DFT results

Formula; Symmetry; Functional; V/N [Å³ per atom]; observed
Ti6PdSn; Pm-3; r2SCAN meta-GGA; 17; -
LiYUSe4; Imma; r2SCAN+rVV10; 28; -
LaNi2Al; R-3m; r2SCAN meta-GGA; 18; -
PtCuAg2; R3m; r2SCAN meta-GGA; 15; -
CsPbHoBr6; P312; r2SCAN+rVV10; 41; -
Pd8BiTe2; C2/m; r2SCAN meta-GGA; 18; -
lithium gadolinium double tungstate; P-1; r2SCAN meta-GGA; 13; -
HfNbAl; Imma; r2SCAN meta-GGA; 19; -
Pd2Pt4Sn; P1; r2SCAN meta-GGA; 16; -
Hf4PdAg; P4/mmm; r2SCAN meta-GGA; 20; -
Gd2MgPtO6; P2_1/c; r2SCAN meta-GGA; 12; -
RbLaPd2H6; C2/c; r2SCAN meta-GGA; 16; -
LaMg6In2; P4/mmm; r2SCAN meta-GGA; 25; -
PdZrF6; P-31c; r2SCAN meta-GGA; 15; -
Ca6Cr2N6H; R-3; r2SCAN meta-GGA; 14; -
Hf2Mn2Ga; P4/mbm; r2SCAN meta-GGA; 17; -
NpSe2I12; R-3m; r2SCAN+rVV10; 50; -
C13H8Br3NO; P-1; r2SCAN+rVV10; 12; -
InZrSeS; R3m; r2SCAN meta-GGA; 25; -
La2Pd3CuZn4; P-4m2; r2SCAN meta-GGA; 19; -
Tl2Sr3I8; C2/m; r2SCAN+rVV10; 48; -
La6P3TeSe2; C2/m; r2SCAN+rVV10; 29; -
TlSr2FeO5; Cmc21; r2SCAN+U; 14; -
C11H6ClMnO4S; P-1; r2SCAN+rVV10; 12; volume = 12.90 Å³/atom (133 K, diffraction)
Mn3CoAl4; P4/mmm; r2SCAN meta-GGA; 13; -
Ag6TaVSe8; P-4m2; r2SCAN+rVV10; 29; -
MnPd4Sb; C2/m; r2SCAN meta-GGA; 16; -
Na2InVF8; Cmmm; r2SCAN+U; 14; -
MgCoRuP2; I-4m2; r2SCAN meta-GGA; 14; -
C16H16N2O4Zn; P2/c; r2SCAN+rVV10; 10; -
Mg2MoO4(SeO3); P2_1; r2SCAN meta-GGA; 14; -
Fr2Li2GeO4; P-1; r2SCAN meta-GGA; 18; -